First-principles data

orthorhombic ordered Sn0.125Si0.875 (space group No. 38), lattice parameters set to GeSi7 values | r2SCAN | calculated bandgap 0.22 eV
orthorhombic TiZrBa2O6 (space group No. 25) | PBE | calculated bandgap 2.38 eV; vs experiment: TiZrBa2O6 (alloy, Pm-3m): band gap 3.3 eV (diffuse reflectance)
tetragonal BaO2 (space group I4/mmm) | optB88-vdW | calculated bandgap 2.47 eV
β-quartz silicon(IV) oxide, ε_biax = +1% in the (0001) plane | PW91 | calculated bandgap 5.58 eV; vs experiment: unstrained SiO2 (amorphous, fused silica): band gap 9.0 eV (298 K)
paraelectric lithium metaniobate (space group No. 167) | GW (G₀W₀@PBE) | calculated bandgap 3.76 eV; vs experiment: LiNbO3 (R3c): band gap 4.0 eV (approximate)
tetragonal NiIrRu (space group No. 107), lattice parameters set to RuCoNi values | WC | calculated bandgap 0.00 eV
hexagonal tungsten(VI) sulfide (space group No. 191), under 6 GPa pressure | GFN1-xTB (tight binding) | calculated bandgap 0.00 eV
hexagonal AlBNP (space group No. 187), under 1 GPa pressure | GLLB-SC | calculated bandgap 1.38 eV
NbIr (space group Pmma) | rev-vdW-DF2 | calculated bandgap 0.00 eV; vs experiment: NbIr (phase not stated): band gap 0 eV (a metal, no gap)
Ti4S4Te3Se, two-dimensional (2D) nanosheet | HSEsol | calculated bandgap 0.18 eV
orthorhombic AlGaIn2P4 (space group No. 25) | r²SCAN0 | calculated bandgap 2.95 eV; vs experiment: Al0.25Ga0.25In0.5P (alloy, F-43m): band gap 2.25 eV (disordered alloy, at direct-indirect crossover composition)
monoclinic dirubidium molybdate | PBEsol0 | calculated bandgap 6.67 eV
trigonal Pt4S2Se3Te3 (space group No. 156) | r²SCAN+rVV10 | calculated bandgap 0.00 eV
trigonal B3N2Sb (space group No. 157) | GW (G₀W₀@PBE) | calculated bandgap 1.86 eV
rhombohedral ordered Ga0.5Al0.5N (space group No. 166) | GW (G₀W₀@PBE) | calculated bandgap 3.38 eV
orthorhombic barium lead oxide | HSE06@PBE (remark: doubtful: the k-points may have missed a band edge, or a crossing of bands) | calculated bandgap 0.48 eV
tetragonal ordered Rb0.5K0.5Cl (space group No. 123), uniaxially strained by -0.8% along [001] | PBE0 | calculated bandgap 6.85 eV
Li2PbSiO4 (space group P3121) | revTPSS | calculated bandgap 3.04 eV
LaYH2O4 (space group Pm) | GW (G₀W₀@PBE) | calculated bandgap 5.64 eV
zinc blende copper monochloride | HSE06 | calculated bandgap 2.35 eV; vs experiment: band gap 3.4 eV (zincblende)
SnPbO2, two-dimensional (2D) nanosheet | LDA | calculated bandgap 2.37 eV
trigonal Mo5HfCN5 (space group No. 156), ε_biax = -0.75% in the (0001) plane | PBE | calculated bandgap 0.00 eV
monoclinic CuLaS2 (space group No. 14), uniaxially strained by +1% along [010] | MS2 | calculated bandgap 1.40 eV
2H delafossite copper(I) gallium oxide, ε_biax = -0.8% in the (0001) plane | GW (G₀W₀@PBEsol) | calculated bandgap 1.87 eV; vs experiment: unstrained CuGaO2 (phase not stated): optical gap 3.6 eV (direct absorption edge, at F and L points)